crystal & space group & system & theory & calculated band gap [eV] & observed \\
\hline
CsKAgAuCl6 & F-43m, #216 & - & r2SCAN+rVV10 & 0.00 & - \\
ZnGeN2 & R3m & +1.5% shear strain between [11-20] and [1-100] & revPBE+D3(BJ) & 0.00 & unstrained ZnGeN2 (Pna21): band gap 3.42 eV (powder) \\
AlB7P8 & Pmm2, #25 & external pressure of 1 GPa & r2SCAN+D3(BJ) & 0.29 & - \\
ZrSnC2 & P-4m2, #115 & - & PBE+SOC & 0.39 & - \\
Hf2Ti3O10 & R-3m & - & WC & 1.45 & - \\
Fe3Co2Ni & P2/m & -1% biaxial strain in the (100) plane & LDA & 0.00 & - \\
WMoSe4 & P-6m2, #187 & external pressure of 4.5 GPa & optB88-vdW & 0.68 & Mo0.5W0.5Se2 (monolayer, P63/mmc): optical gap 1.57 eV (monolayer, 300 K, photoluminescence) \\
Ge4Se3S & Cmc2_1, #36 & - & rev-vdW-DF2 & 0.77 & GeS0.25Se0.75 (alloy, Pnma): band gap 1.27 eV (nanostructure, diffuse reflectance) \\
YAl3N4 & Pm, #6 & - & GW (G0W0@PBE) & 3.35 & - \\
In3PAs2 & P3m1, #156 & - & B3LYP & 0.67 & In3PAs2 (alloy, F-43m): band gap 0.7 eV (0 K, transmission edge and photoluminescence) \\
PbGe5 & C2/m, #12 & - & PBEsol & 0.00 & - \\
YNi4B & P6/mmm, #191 & biaxially strained by +2.4% in the (10-10) plane & r2SCAN & 0.00 & unstrained YNi4B (P6/mmm): band gap 0 eV (a metal, no gap) \\
Sc2TaNbN4 & P3m1 & P3m1 order with 20% unlike pairs & PBE & 0.00 & - \\
cubic lead hafnium oxide & Pm-3m, #221 & - & HSEsol & 3.45 & PbHfO3 (perovskite, Pbam): band gap 3.4 eV (optical measurement) \\
Sb4Al2P3As3 & P3m1, #156 & - & PBEsol0 & 1.00 & - \\
Mg4Se3Te & P3m1, #156 & - & PBEsol & 1.59 & - \\